Computed values

ordered Sr0.5Ca0.5AuIn in C2/m, no. 12
functional: MS1
density of states within about 0.4 eV of the Fermi energy: 0.515 states/eV per atom

AuBa4Sr in P2_1/m, no. 11, Ga(Au), 1 in 4
functional: LDA
total spin moment per cell: 0.000 Bohr magnetons
maximum spin magnetic moment on a single atom: 0.000 Bohr magnetons

K2O6SnTi in P4mm, no. 99
functional: r2SCAN
spin polarization near E_F: -80.97 %
maximum spin magnetic moment on a single atom: 0.515 Bohr magnetons

HgTl, slab model of the (110) surface, about 11 Å thick, with Zn for the outermost Hg
functional: PBEsol
density of states within about 0.2 eV of the Fermi energy: 0.473 states/eV per atom

Ge7Si3Sn2 in Cm, no. 8, Bi(Sn) (next to 3 Ge and 1 Si), 1 in 6
functional: r2SCAN
remark: doubtful
energy of substitution: 0.94 eV

(11-20) KTe2Zr surface in R3m, no. 160, 8.1 Å film
functional: r2SCAN
workfunction: 3.35 eV

Bi6LaY5 in C2/m, no. 12, Te(Bi) (site 2 of 2), 1 in 18
functional: MS1
remark: doubtful
density of states within about 0.4 eV of the Fermi energy: 0.181 states/eV per atom

ZrTiPt2Si2 in P-4m2, Ga substituting for Si (site 2 of 2), 1 in 8
functional: HSE06
remark: doubtful: the moment doesn't fit the electron count, so bands are partly filled on this k-mesh
calculated widest DOS gap near the Fermi level E_F: 1.374 eV
calculated energy gap between occupied and unoccupied states: 0.000 eV
total spin moment per cell: 0.750 Bohr magnetons
maximum spin magnetic moment on a single atom: 0.266 Bohr magnetons

calcium carbonate in P-1, no. 2
functional: WC
calculated widest DOS gap near the Fermi level E_F: 4.790 eV
calculated energy gap between occupied and unoccupied states: 4.790 eV

germanium
functional: LDA
cell volume per atom: 22.6 A^3/atom
experiment: volume 22.63 Å³/atom (diffraction)

AlCu2Se4Tl in I-42m, no. 121, Mn(Cu), 1 in 8
functional: PBEsol
remark: doubtful: the moment doesn't fit the electron count, so bands are partly filled on this k-mesh
calculated energy gap between occupied and unoccupied states: 0.000 eV

CaCoGa4 in P2_1/m, no. 11, Ir(Co), 1 in 4
functional: PET-OMat-S (machine-learned potential)
energy of substitution: -0.68 eV

O3Po4S5 in P-43m, no. 215
functional: N12-SX
calculated energy band gap: 0.71 eV

(110) Ag2Cr2MnS6 surface in C2/m, no. 12, 10.1 Å film
functional: WC
ionization energy: 5.03 eV

molybdenum ditelluride in P-6m2, no. 187, atomically thin sheet, 2 layers
functional: HSE06
ionization energy: 5.18 eV
experiment: MoTe2 (P63/mmc): ionisation energy 4.9 eV ((0001) face, photoemission)

Ba2RhNi2 in R-3m, (11-20) surface, 6.3 Å film
functional: PBEsol
average nearest-neighbour interatomic distance: 2.507 Å
slab thickness between the outermost nuclei: 4.818 Å
closest atom–atom distance: 2.399 Å

TlZnCl3 in Cc
functional: RS-DDH
calculated widest DOS gap near the Fermi level E_F: 6.731 eV
calculated energy gap between occupied and unoccupied states: 6.731 eV

ordered Zn0.5Cd0.5GeN2 in Pc, no. 7
functional: vdW-DF-C09
remark: doubtful: it includes the strain energy of another functional's geometry
formation energy referenced to the Pna21 phases of ZnGeN2 and CdGeN2: 15.26 meV per atom

Cu2Ga2S5Zn in Cm, no. 8
functional: rSCAN
median optical transition energy: 5.894 eV

(10-11) Ca3Sn surface in P6_3/mmc, no. 194, 8.2 Å film
functional: r2SCAN+SOC
calculated energy band gap: 0.00 eV

(11-20) scandium antimonide surface in P6_3/mmc, no. 194, 8.2 Å film
functional: WC
remark: doubtful
density of states within about 0.2 eV of the Fermi energy: 0.164 states/eV per atom

(10-11) AgCu2Sn4 surface in R-3m, no. 166, 3.7 Å film
functional: r2SCAN
surface energy: 0.53 J/m²

Nb2WMoC4 in P3m1, (11-20) surface, 7.4 Å film
functional: PET-OMat-S (machine-learned potential)
surface energy: 2.89 J/m²

Ca4Cu in P-1, no. 2, Li(Cu), 1 in 6
functional: r2SCAN
density of states within about 0.4 eV of the Fermi energy: 0.919 states/eV per atom

RuCo3CuAl3 in P4mm, neutral Al vacancy (next to 9 Al, 1 Co and 4 Ru), 32-atom cell
functional: PBEsol
density of states within about 0.4 eV of the Fermi energy: 0.857 states/eV per atom
spin polarization near E_F: -37.80 %
total spin moment per cell: 12.3 Bohr magnetons
maximum spin magnetic moment on a single atom: 1.677 Bohr magnetons

(11-20) Ag3Pt surface in R-3m, no. 166, 4.2 Å film
functional: WC
workfunction: 4.29 eV

Cs2Pt3S4 in Fmmm, no. 69
functional: r2SCAN
calculated energy band gap: 1.82 eV

VGe2 in P6222, (11-20) surface, 6.3 Å film
functional: BEEF-vdW
remark: doubtful: it includes the strain energy of another functional's geometry
surface energy: 1.29 J/m²

Ag3InZn3 in P6_3/m, no. 176
functional: MACE-MPA-0 (machine-learned potential)
elastic stiffness coefficient c44: 21.81 GPa
Poisson's ratio (Hill): 0.384
polycrystalline longitudinal sound velocity: 3.381 km/s
transverse acoustic velocity v_T in polycrystalline form: 1.468 km/s
elastic-constant Debye temperature T_D: 191.1 K

indium nitride, Rh(In), 1 in 18
functional: r2SCAN
lattice constant a: 3.543 Å
c-axis length: 5.708 Å
mean distance between the dopant and its 4 nearest neighbours: 2.002 Å
relative change in mean atomic volume: -0.456 %

ZrTi3C2S2 in P3m1
functional: PET-OMat-S (machine-learned potential)
cell volume per atom: 13.3 A^3/atom

ordered Pb2Sn0.5Ge0.5Br6 in C2/m, no. 12
functional: rVV10
E_f: -1.10 eV/atom